{"compound": "ramsdellite TiO2", "space_group": "Pnma, #62", "system": "at a pressure of 10 GPa", "observed": "TiO2 (P42/mnm) at ambient pressure: highest zone-centre phonon 828 cm⁻¹ (300 K, polarised Raman)", "method": "GFN1-xTB (tight binding)", "remark": "without LO-TO splitting", "top optical phonon [cm⁻¹]": 799}